First-principles data

formula  symmetry  system  theory  cell volume per atom [A^3/atom]  measured
rhombohedral YLa3TlNa3Se8  R-3m  -  DFT (r2SCAN)  28.9  -
cubic In4Cu4PTe7  F-43m  -  DFT (r2SCAN)  29.0  -
monoclinic Ta2Sn2ZrGaLiO13  P2_1  -  hybrid DFT (HSE06)  11.3  -
rhombohedral zirconium titanium carbide (Zr3TiC4)  R-3m  -  DFT (r2SCAN)  12.4  -
cubic V2HfO7  Pa-3  -  hybrid DFT (HSE06)  17.4  volume 16.77 Å³/atom (diffraction)
ScO(OH)  I4/m  -  DFT (r2SCAN)  12.0  -
orthorhombic strontium platinum oxide (Sr2PtO4)  Pbam  -  DFT (r2SCAN)  14.3  -
tetragonal bismuth oxide (Bi2O3)  P4_2/n  -  DFT (r2SCAN)  17.0  Bi2O3 (P-421c): volume 16.88 Å³/atom (diffraction)
orthorhombic ZnGeN2  -  -  DFT (r2SCAN)  11.3  volume 11.40 Å³/atom (diffraction)
K4B9C14N5  R3  -  DFT (r2SCAN)  13.2  -
tetragonal lanthanum palladium telluride (LaPd5Te2)  I4/mmm  -  DFT (r2SCAN)  21.3  -
Ba5La3Sb6  P1  -  r2SCAN+rVV10  37.3  -
orthorhombic intermetallic Co2Ni  Pnma  -  DFT (r2SCAN)  10.6  -
monoclinic lithium thallium fluoride (Li3TlF6)  P2_1/c  -  r2SCAN+rVV10  10.8  -
orthorhombic magnesium mercury selenide (MgHgSe2)  Pmn2_1  -  r2SCAN+rVV10  27.4  -
hexagonal silver rhenium nitride (AgReN2)  P-6m2  -  DFT (r2SCAN)  11.7  -
orthorhombic AmZnCsSe2S  Cmcm  -  DFT (r2SCAN)  30.1  -
cubic cesium rubidium sulfide (CsRbS)  F-43m  -  vdW-DF-cx  40.9  -
rhombohedral calcium platinum oxide (Ca3PtO6)  R-3  -  DFT (r2SCAN)  13.9  -
monoclinic CdSrB2O5  C2/c  -  DFT (r2SCAN)  11.9  volume 11.88 Å³/atom (296 K, diffraction)
Ca15Ge8SiO32  P1  -  r2SCANh  14.3  -
trigonal mercury tungsten oxide (Hg3WO5)  P3  -  DFT (r2SCAN)  17.0  -
orthorhombic calcium titanium oxide (Ca4Ti3O10)  Pmc2_1  -  hybrid DFT (HSE06)  11.6  -
rhombohedral HfSi2N4  R-3m  -  DFT (r2SCAN)  11.7  -
triclinic In2PbSrGe8N14  P1  -  DFT (r2SCAN)  12.8  -
triclinic aluminum titanium iridium oxide (Al15Ti8IrO40)  P1  -  hybrid DFT (HSE06)  10.2  -
triclinic scandium zirconium carbide (Sc3Zr6C8)  P1  -  DFT (LDA)  13.2  -
tetragonal magnesium beryllium telluride (MgBeTe2)  I-42d  -  hybrid DFT (HSE06)  27.5  -
monoclinic YScO4  Cm  -  DFT (r2SCAN)  11.7  -
monoclinic barium terbium oxide (BaTb2O4)  P2_1/m  spin polarization neglected  DFT (r2SCAN)  15.9  -
tetragonal manganese nitride (Mn4N3)  I4/mmm  -  DFT (r2SCAN)  10.1  -
hexagonal intermetallic LiNiBi  P6_3/mmc  -  r2SCAN+rVV10  16.8  -